YAgMgCa in F-43m, no. 216, uniaxial strain ε = +1.2% along [110] by PET-OMat-S (machine-learned potential) -> average volume per atom 27 Å³ per atom
MgCaS2 in P4/mmm, no. 123, +1.2% isotropic strain within the (001) plane by DFT (r2SCAN) -> average volume per atom 21 Å³ per atom
Al3Pt4La in R-3m, no. 166 by SG4 -> average volume per atom 17 Å³ per atom
Ag4ZnCa in F-43m, no. 216 by r²SCAN-L -> average volume per atom 20 Å³ per atom
Cu2Sn3Al in Fmm2, no. 42 by DFT-PBEsol -> average volume per atom 19 Å³ per atom
Sb3GaP4 in Pm, no. 6 by SevenNet-0 (machine-learned potential) -> average volume per atom 28 Å³ per atom
Hf2N2Se in Immm by r²SCAN+D3(BJ) -> average volume per atom 17 Å³ per atom
bismuth niobate (BiNbO4) in Cmc2_1, no. 36 by hybrid DFT (HSE06) -> average volume per atom 14 Å³ per atom [experiment: BiNbO4 (P-1): volume 13.55 Å³/atom (diffraction)]
RuLaGeN in P4/nmm, no. 129 by hybrid DFT (HSE06) -> average volume per atom 17 Å³ per atom
K2H2S in I4/mmm, no. 139 by DFT (LDA) -> average volume per atom 18 Å³ per atom
TlRu2Sc3 in P4/mmm, no. 123 by SG4 -> average volume per atom 18 Å³ per atom
VGe in P213 by MACE-MPA-0 (machine-learned potential) -> average volume per atom 14 Å³ per atom
RuHf2 in P-3m1, no. 164 by optB88-vdW -> average volume per atom 18 Å³ per atom
BiLaLi2Se4 in P2/m, no. 10 by DFT (LDA) -> average volume per atom 23 Å³ per atom
Pt8IrCo in P4/m, no. 83 by hybrid DFT (HSE06) (remark: doubtful) -> average volume per atom 15 Å³ per atom
ZnIr3Sc2 in P-3m1, no. 164 by SG4 -> average volume per atom 15 Å³ per atom
SnGaLiS4 in I-4, no. 82 by r²SCAN+SOC -> average volume per atom 23 Å³ per atom
AuWSe4 in P2/m, no. 10 by DFT (r2SCAN) -> average volume per atom 24 Å³ per atom
Pb5SnS2Te4 in Pm by r²SCAN+rVV10 -> average volume per atom 31 Å³ per atom
Sn2SeS3 in R-3m, no. 166 by SCAN+rVV10 -> average volume per atom 24 Å³ per atom
Mo3Nb2Si in Cmmm, no. 65 by hybrid DFT (HSE06) -> average volume per atom 16 Å³ per atom
AuBa in R-3m, no. 166 by DFT (LDA) -> average volume per atom 38 Å³ per atom [experiment: AuBa (Pnma): volume 32.83 Å³/atom (diffraction)]
AsPO2F6 in P-1, at 2 GPa by PET-OMAD-S+D3(BJ) (machine-learned potential) -> average volume per atom 12 Å³ per atom
InAgPdPt in Pmmm, no. 47 by rMS-RPBEl -> average volume per atom 17 Å³ per atom